compound  symmetry  system  method  remark  result  measured
NbW intermetallic  Cmmm  -  r²SCAN  -  electronic density of states near the Fermi level (within about 0.4 eV) 0.739 states/eV per atom  -
KGaBr₆ (potassium gallium bromide)  P1  -1% uniaxial strain along [001]  LDA  doubtful: the k-points may have missed a band edge, or a crossing of bands  electron effective mass 2.90 mₑ  -
MgCd₃O₄ (magnesium cadmium oxide)  Cmmm  Immm order  RPA@r2SCAN  -  enthalpy of formation -1.66 eV per atom  -
Ca₂CdPBi  Cmc2₁  -2.25% uniaxial strain along [100]  GW (G0W0 from r2SCAN)  -  calculated bandgap 0.86 eV  -
Cd₄SnSiO₈  P3m1  -  HSE06  -  calculated bandgap 2.33 eV  -
TiSe2  R-3m  at 8 GPa  r2SCAN+D3(BJ)  -  electronic density of states near the Fermi level (within about 0.2 eV) 0.291 states/eV per atom; average electron speed at the Fermi level 4.860 10⁵ m/s  -
CN  Pnnm  -  HSE06  -  a-axis lattice constant 3.916 angstrom; unit-cell parameter b 5.263 angstrom; unit-cell parameter c 2.360 angstrom; crystal density 3.554 g/cm^3; average nearest-neighbor distance 1.424 angstrom  a = 3.935 Å (single crystal, synchrotron single-crystal XRD, on the paper's own axes)
Co₇In intermetallic  Fm3̄m  at 5 GPa  LDA  -  electronic density of states near the Fermi level (within about 0.2 eV) 1.593 states/eV per atom; spin polarisation of the electronic states near the Fermi level -64.45 %; maximum spin magnetic moment on a single atom 1.434 μB  -
Ge₃Si₃C₄  R3m  at 2 GPa  r2SCAN+rVV10  -  volume per atom 12.8 Å3/atom  -
AlCo intermetallic  Pnma  -  optB88-vdW  doubtful: it includes the strain energy of another functional's geometry  enthalpy of formation -0.39 eV per atom  AlCo (ξ): formation enthalpy -110 kJ/mol
CdPb₄S₃Se₂  I4/mmm  -  PBEsol  -  calculated smallest direct gap 0.649 eV  -
ZrHfSiGe  Pmmm  -  PBEsol  -  enthalpy of formation -0.59 eV per atom  -
C₁₀H₃₄N₄Li₂O₂₂P₄  P1̄  -  r2SCAN+D3(BJ)  -  calculated smallest direct gap 4.682 eV  -
Fe₄SiGe₃  Cm  no spin  LDA  -  electronic density of states near the Fermi level (within about 0.4 eV) 1.195 states/eV per atom  -
alpha-N  Pa3̄  -2.4% uniaxial strain along [110]  HSE06+D3(BJ)  -  calculated smallest direct gap 9.381 eV  N2 (Pa-3): optical gap 8.5 eV (film, 6 K, VUV absorption)
Ta₃NbCo₈Ga₄ intermetallic  Pm3̄m  spins alternating (110) planes  PBEsol  -  magnetization M 0.00 μB per atom  -
VNiGa intermetallic  P6₃/mmc  -  HSE06  without LO-TO splitting  highest optical phonon frequency at Γ 283 cm⁻¹  -
Rh₂CoGe (rhodium cobalt germanide)  I4/mmm  -  LDA  -  volume per atom 12.5 Å3/atom  -
NiPtF₆ (nickel platinum fluoride)  R3̄  -  r²SCAN  -  enthalpy of formation -1.83 eV per atom  -
Li2ThBi2  P-3m1  -  HSE06  -  enthalpy of formation -0.72 eV per atom  -
Cr5Si  Cmmm  at 5 GPa  PBEsol  doubtful  electronic density of states near the Fermi level (within about 0.2 eV) 0.706 states/eV per atom; spin polarisation of the electronic states near the Fermi level -9.36 %; maximum spin magnetic moment on a single atom 0.886 μB  -
In₂Te₃ (indium telluride)  F4̄3m  -  r2SCAN+D3(BJ)  -  volume per atom 36.0 Å3/atom  volume 35.18 Å³/atom (diffraction)
Zr3Ni4Zn2  C2/m  -  mBEEF  doubtful: it includes the strain energy of another functional's geometry  enthalpy of formation -0.39 eV per atom  -
η-AuSn₄  Ccce  +2% biaxial strain in the (001) plane  PET-MAD-S 1.6 (machine-learned potential)  -  volume per atom 26.1 Å3/atom  unstrained AuSn4 (Aea2): volume 24.84 Å³/atom (diffraction)